chalcopyrite zinc germanium arsenide, -0.5% equibiaxial strain in (110); PBE+D3(BJ); cell volume per atom: 23 Å³ per atom [expt.: unstrained ZnGeAs2 (I-42d): volume = 22.40 Å³/atom (diffraction)]
Ag2GeWSe6 [R3]; PET-OMat-S (machine-learned potential); bulk modulus: 44 GPa
NbMo [Pm-3m]; PBE; second-order elastic constant C44: 61.27 GPa; Poisson's ratio νH in the Hill approximation: 0.335; polycrystalline longitudinal sound velocity: 5.902 km/s; polycrystalline transverse sound velocity: 2.943 km/s; θD from elastic constants: 383.9 K [expt.: Nb0.5Mo0.5 (alloy, bcc, Im-3m): Debye temperature = 380 K (calorimetric)]
Lu2InGaSe6 [P-3m1]; optB88-vdW (remark: doubtful: the cell isn't fully relaxed); cell volume per atom: 29 Å³ per atom
ZrSSe [P3m1]; PBE+D3(BJ); G_Hill: 26.83 GPa; Young's modulus (Voigt–Reuss–Hill average): 65.14 GPa; second-order elastic constant C11: 123.4 GPa; second-order elastic constant C12: 25.27 GPa; second-order elastic constant C13: 9.50 GPa
MnCoB8 [P2/m], +3% equibiaxial strain in (001); SevenNet-l3i5 (machine-learned potential); cell volume per atom: 8 Å³ per atom
Sr2IrO4 (distrontium iridium tetroxide) [I4/mmm], constrained to the Sr2HfO4 lattice; MS2; magnetic moment: 0.2 μB per atom [expt.: unstrained Sr2IrO4 (I41/acd): saturation moment per atom = 0.0071 μB (polycrystal, 5 K, weak ferromagnet, moment at 70 kOe, vibrating sample magnetometer)]
PdAuAl4 [R-3m], at p = 2.5 GPa; PBE; calculated energy gap: 0.0 eV
Sn2CSe6 [C222]; PBEsol; D_calc: 4.047 g/cm^3; avg. NN distance rNN: 2.247 Å; a-axis lattice constant: 6.374 Å; b-axis length: 12.90 Å; c lattice constant: 7.219 Å; mean radius of the first coordination shell around the selenium site: 2.279 Å
In2AlGaO6 [R3], -2% equibiaxial strain in (0001); PBE; strain perpendicular to the (0001) plane: 1.542 %
AgH (silver hydride) [P63mc]; LDA; G_Hill: 28.11 GPa; Young's modulus (Voigt–Reuss–Hill average): 77.93 GPa; second-order elastic constant C11: 150.0 GPa; second-order elastic constant C12: 97.56 GPa; second-order elastic constant C13: 91.52 GPa
Zr2Ti4NbN7 [R-3m], +0.5% equibiaxial strain in (0001); PBE; strain perpendicular to the (0001) plane: -0.408 %
WMo2AlN4 [Cm], +2.25% biaxial strain in the (001) plane, other dimensions held; LDA; calculated energy gap: 0.0 eV
NbRu [P-6m2], constrained to the MoRu lattice; PBEsol; near-Fermi-level density of states (DOS, window half-width ≈ 0.2 eV): 1.036 states/eV per atom; mean Fermi speed: 4.630 10⁵ m/s
SrHfSe3 (strontium hafnium selenide) [P4mm]; r2SCAN (remark: doubtful); mh* (harmonic average over directions): 0.633 m0
ordered Zr0.5Ti0.5H [Pmmm], uniaxially strained by +1% along [010]; SevenNet-0 (machine-learned potential); strain energy: 0.381 meV atom⁻¹; applied uniaxial stress (σ > 0 for tension): 1.015 GPa